Compound & Symmetry & Theory & Cell volume per atom [A^3/atom] & measured \\
\hline
BaAu2BiSb & P21/m & r2SCAN+rVV10 & 27.2 & - \\
Na$_3$MnCr$_2$O$_6$ & C2/m & r2SCAN+U & 10.3 & - \\
Sc$_2$Zn$_3$Si & Fmmm & r2SCAN & 16.8 & - \\
Rb4I2BrCl & P2/m & r2SCAN+rVV10 & 42.8 & - \\
BaPdSb & I4$_1$md & r2SCAN+rVV10 & 29.2 & - \\
La$_2$Pt$_3$ZnSi$_4$ & P-4m2 & r2SCAN & 18.3 & - \\
LaTmS$_3$ & Pnma & r2SCAN & 23.5 & volume = 23.19 Å³/atom (193 K, diffraction) \\
Ca$_6$P$_2$N & P2$_1$/c & r2SCAN+rVV10 & 25.1 & - \\
SmZn$_2$ & Imma & r2SCAN & 20.5 & volume = 21.01 Å³/atom (diffraction) \\
Fe$_3$Ni$_{12}$Pt & P4/mmm & r2SCAN & 11.1 & - \\
KEuHgBi & F-43m & r2SCAN+rVV10 & 32.1 & - \\
Na2CeCl5 & No. 63 & r2SCAN+U & 31.8 & - \\
CsRb$_3$Tl$_2$Br$_6$ & C2/m & r2SCAN+rVV10 & 39.8 & - \\
TaPd$_5$Pt$_6$ & Immm & r2SCAN & 15.2 & - \\
FrNa$_2$NbO$_4$ & I-42m & r2SCAN & 18.5 & - \\
Rb$_4$Np$_3$PuSe$_8$ & R-3m & r2SCAN+rVV10 & 31.9 & - \\
BaIn$_3$Bi$_4$ & C2/m & r2SCAN+rVV10 & 32.6 & - \\
La$_2$Co$_2$In$_2$C & C2/m & r2SCAN & 20.9 & - \\
BaNbRhAs2 & I-4m2 & r2SCAN & 22.8 & - \\
Pt$_2$AuZn$_3$ & P4/mmm & r2SCAN & 14.7 & - \\
Zr$_2$BiAs & P6$_3$/mmc & r2SCAN & 23.1 & - \\
Sc$_2$TiIn & Cmcm & r2SCAN & 21.8 & - \\
CaAg$_3$Pd$_4$O$_{12}$ & Im-3 & r2SCAN & 11.2 & - \\
LaSc$_2$Rh & Pnma & r2SCAN & 24.6 & - \\